Computed values

| crystal | space group | case | method | remark | net moment [μB/atom] | lab value |
|---|---|---|---|---|---|---|
| C8H20AsLiO4 | C2/c | pressure: 12 GPa | rVV10 | - | 0.06 | - |
| Fe6CN2 | P-31m | pressure: 10 GPa | rSCAN | - | 1.21 | - |
| CrRh4 | I4/m | (001) plane strained biaxially by -2% | MS-B86bl | - | 0.37 | - |
| HfZrVSe6 | R3 | in the HfZrTaSe6 lattice | rev-vdW-DF2 | - | 0.13 | - |
| Ti3GeO | Pm-3m | in the Ti3PbO lattice | HSE | - | 1.00 | - |
| VPt | Pm-3m | - | GGA-PBEsol | - | 0.93 | - |
| Cu2CoCrO4 | P-3m1 | spins parallel | r²SCAN | - | 0.38 | - |
| ScMnO3 | P2_1/c | - | HSE | not the ground state | 0.80 | - |
| MnGeBr4 | C2/m | in the MnGeCl4 lattice | LDA+U | - | 0.83 | - |
| CoPt2Fe | P4/mmm | - | GGA-PBEsol | - | 1.36 | - |
| BaCr2O5 | Pmmn | +4.5% [001] uniaxial strain, lateral dimensions fixed | r²SCAN | - | 0.00 | - |
| LaMnGe | Pmmn | spin spiral with a rotation angle of 90° | HSE | - | 0.00 | - |
| CeRu2As2 | I4/mmm | - | GGA-PBEsol | - | 0.08 | saturation moment per atom = 0.234 μB (powder, in a saturating field, along c, 2 K, high-field magnetisation along the easy axis) |
| Co4P6N12S | I-43m | - | GGA-PBEsol | not the ground state | 0.52 | - |
| CrPt9Ag2 | P4/mmm | spins ferromagnetic | r²SCAN | - | 0.29 | - |
| YMnTiSn2 | I-4m2 | - | GGA-PBEsol | doubtful | 0.29 | - |